| crystal | space group | system | theory | remark | highest-frequency Γ mode without LO–TO splitting [cm⁻¹] | experimental value |
|---|---|---|---|---|---|---|
| orthorhombic CaO2 | #33 | -2% biaxial strain in the (001) plane | r2SCAN | without LO-TO splitting | 891 | - |
| orthorhombic SnPb3C2Ge2 | #25 | +1.6% biaxial strain in the (001) plane, other dimensions held | PBEsol | without LO-TO splitting | 451 | - |
| orthorhombic IrNi5 | #65 | -0.75% biaxial strain in the (010) plane | PBEsol | without LO-TO splitting | 287 | - |
| tetragonal AgGa3As2Te2 | #115 | - | HSE06 | without LO-TO splitting | 262 | - |
| hexagonal ZnTe | #181 | +4.5% shear strain between [0001] and [1-100] | PET-OMAD-S (machine-learned potential) | without LO-TO splitting | 208 | unstrained ZnTe (zinc blende, F-43m): highest zone-centre phonon 177 cm⁻¹ (single crystal, 300 K, off-resonance Raman) |
| monoclinic PbCd3Te4 | #8 | - | r2SCAN | without LO-TO splitting | 154 | - |
| rhombohedral MgCd2ZnTe4 | #160 | - | r2SCAN | without LO-TO splitting | 269 | - |
| TiSe3 | P21/m | - | r2SCAN+D3(BJ) | without LO-TO splitting | 339 | - |
| monoclinic TiSn2Se6 | #12 | -1.2% uniaxial strain along [010] | rVV10 | without LO-TO splitting | 243 | - |
| monoclinic ScBiS2 | #15 | -0.8% uniaxial strain along [010] | MACE-MPA-0 (machine-learned potential) | without LO-TO splitting | 326 | - |
| tetragonal RuS2 | #136 | - | HSE06 | without LO-TO splitting | 490 | - |
| rhombohedral KMoCl6 | #148 | - | vdW-DF | without LO-TO splitting | 343 | - |